First-principles data

In2Al3N5 [I-4m2] by r2SCAN meta-GGA -> volume 12 Å³ per atom
RbBaHgSb [F-43m, cubic] by vdW-DF3-opt2 -> bulk modulus 25 GPa
CsOsF6 [R-3m] by HSE06 hybrid DFT -> volume 20 Å³ per atom
Hf2NbC2N [I4mm, tetragonal] by r2SCAN meta-GGA -> resistivity times mean free path, ρλ (along c) 19.96 10⁻¹⁶ Ω m²
Mn2B [I4/mcm], at 8 GPa by LAK -> density of states within about 0.2 eV of the Fermi level 0.741 states/eV per atom
SrCa2F6 [P-31m] by DFT-LDA -> elastic constant C33 51.46 GPa, elastic constant C44 36.85 GPa, Poisson's ratio (Hill average) 0.326, longitudinal speed of sound in a polycrystal 5.279 km/s, transverse speed of sound in a polycrystal 2.682 km/s, elastic Debye temperature 357.3 K
MgTi2Pd3 [P4/mmm, tetragonal] by DFT (PBEsol) -> lowest optical phonon at the zone centre (negative if imaginary) 78.95 cm⁻¹, resistivity from phonons at 300 K (in the basal plane) 33.51 μΩ cm, resistivity from phonons at 300 K (along c) 24.65 μΩ cm, electron-phonon coupling constant λ 0.555, electrons' mean free path at 300 K 3.638 nm
Zr2N2Te [P6_3/mmc, hexagonal], -1% biaxial strain parallel to (0001) by r²SCAN+rVV10 -> volume 16 Å³ per atom
Rh [R-3m, rhombohedral] by DFT (PBEsol) -> density of states within about 0.2 eV of the Fermi level 1.478 states/eV per atom, mean Fermi velocity 4.106 10⁵ m/s, Drude plasma energy (mean over directions) 8.092 eV, Drude plasma energy (in the basal plane) 8.206 eV, Drude plasma energy (along c) 7.860 eV, resistivity times mean free path, ρλ (mean over directions) 4.095 10⁻¹⁶ Ω m² [experiment: Rh (Fm-3m): plasma energy = 5.19 eV (from infrared Drude fit, optical), plasma energy = 4.16 eV (from infrared Drude fit, optical), product of resistivity and mean free path = 4.5 10⁻¹⁶ Ω m² (film, by Fuchs' model, Fuchs-Sondheimer fit of resistivity against thickness)]
LiAgCaPbBr6 [R3, rhombohedral] by MACE-MPA-0 (machine-learned potential) -> elastic constant C44 5.68 GPa, highest zone-centre vibration of the computed cell 203.3 cm⁻¹, energy of mixing from Li2CaPbBr6 and Ag2CaPbBr6 in the R3 structure 2.754 meV/atom, Poisson's ratio (Hill average) 0.383, longitudinal speed of sound in a polycrystal 2.596 km/s, transverse speed of sound in a polycrystal 1.130 km/s
BaCaSnF8 [Cm, monoclinic] by PBEsol+D3(BJ) (remark: doubtful: it includes the strain energy of another functional's geometry) -> energy of mixing from Ca2SnF8 and Ba2SnF8 in the C2/m structure 15.24 meV/atom
MgZn2As2 [P-3m1], on the lattice of MgZn2P2 by PBEsol+D3(BJ) (remark: doubtful: the gap is so narrow that the bands may be crossed or inverted) -> computed smallest direct gap 1.256 eV